First-principles data

formula	space group	method	calculated band gap E$_{g}$ [eV]	measured
orthorhombic ScZr$_{3}$Ir$_{2}$	Pmc2$_{1}$, #26	r2SCAN	0.0	-
γ-Ag$_{2}$WO$_{4}$	Fd$\bar{3}$m, #227	r2SCAN	2.1	band gap 3.21 eV (powder, diffuse reflectance)